Simulation summary

1. BaSrIrZn6 (P3m1): HISS theoretical band gap 0.00 eV
2. Ta₃Al (P4/mmm, #123), with the lattice vectors of V₃Al: r2SCAN theoretical band gap 0.00 eV; vs measured: unstrained Ta3Al (phase not stated): band gap 0 eV (metallic, no gap)
3. Zr8NiPdGa2 (P422): HSE06 theoretical band gap 0.00 eV
4. Sb₄O₂S₂TeSe (P1̄, #2), P1̄-ordered, unlike-pair fraction 100%: r²SCAN-L theoretical band gap 0.83 eV
5. C₄H₂N₄S₄ (C2/c, #15), 3 GPa: r²SCAN+D3(BJ)-ATM theoretical band gap 3.25 eV
6. HfZrCu₂Ga₂ (P6̄m2, #187), P6̄m2-ordered, unlike-pair fraction 75%: HSE06 theoretical band gap 0.00 eV
7. NiZn₁₃ (C2/m, #12): SCAN theoretical band gap 0.00 eV
8. CaPb₂Hf₃O₉ (Cmmm, #65): r2SCAN theoretical band gap 3.49 eV
9. HfOSe (P4/nmm), -1.5% biaxial strain in the (110) plane: r2SCAN theoretical band gap 1.24 eV
10. InAl₅As₅Sb (Cm, #8), +1.6% uniaxial strain parallel to [010]: B1WC theoretical band gap 1.76 eV
11. Sn₂Si₂CGe₃ (Cmm2, #35), [001]–[010] shear strain: +3%: vdW-DF-C09 theoretical band gap 0.00 eV
12. CeNi (Cmcm, #63), +1% axial strain along [010] at fixed cross-section: HSE06 theoretical band gap 0.00 eV; vs measured: unstrained CeNi (Cmcm): band gap 0 eV (a metal, no gap)
13. HgZnO₂ (R3̄m, #166): HSE06 theoretical band gap 2.37 eV
14. K₃NaAu₂Sb₂ (Pm, #6): PBEsol theoretical band gap 0.68 eV
15. VSnNbS6 (R3): HSE06+D3(BJ) theoretical band gap 0.00 eV
16. Nb5Se3S (Cm): r2SCAN theoretical band gap 0.00 eV
17. Au₄Cu₃Li (I4/mmm, #139): HSE06 theoretical band gap 0.00 eV
18. In₈As₇Sb (P4̄m2, #115), under biaxial strain of +2.4% in the (001) plane: r²SCAN+D3(BJ)-ATM theoretical band gap 0.00 eV
19. Al₄B₃P₃As₄ (R3m, #160): vdW-DF-C09 theoretical band gap 0.56 eV
20. OsTlBr6 (R-3m), +1.5% uniaxial strain along [11-20], other dimensions held: HSE06 theoretical band gap 1.45 eV
21. CuAg₂NbS₃Te (Cm, #8), Cm-ordered, unlike-pair fraction 67%: GW (G0W0 from r²SCAN) theoretical band gap 2.48 eV
22. C₁₂H₈AgN₅O₃ (C2, #5), 1.5 GPa: HISS+SOC theoretical band gap 3.62 eV
23. Ag7Cu (Fm-3m): N12-SX theoretical band gap 0.00 eV
24. moly disulfide (P6̄m2, #187), under biaxial strain of +1.5% in the (0001) plane: r²SCAN+D3(BJ) theoretical band gap 0.81 eV
25. BaZrO3 (I4/mcm), +4.5% shear strain between [100] and [001]: GW (G0W0 from r²SCAN) theoretical band gap 4.80 eV; vs measured: unstrained BaZrO3 (Pm-3m): band gap 4.97 eV (powder, 295 K, diffuse reflectance)
26. Mg₂CoZn₃ (R3̄m, #166): PBEsol+DMFT theoretical band gap 0.00 eV
27. CsRbLa2O4 (P-6m2), -3% uniaxial strain along [1-100]: HSE06 theoretical band gap 4.33 eV
28. AlB6Sb7 (R3): HSE06 theoretical band gap 1.21 eV
29. Y₂MgAl (P4/mmm, #123): HSE12 theoretical band gap 0.00 eV
30. Al₃B₂Sb₅ (I4̄m2, #119): PBEsol (remark: doubtful: the gap is so narrow that the bands may be crossed or inverted) theoretical band gap 0.09 eV
31. B2 PdAl (Pm3̄m, #221), -0.5% uniaxial strain parallel to [111]: HISS theoretical band gap 0.00 eV
32. MoSn4C5 (P3m1): HSE06 theoretical band gap 0.00 eV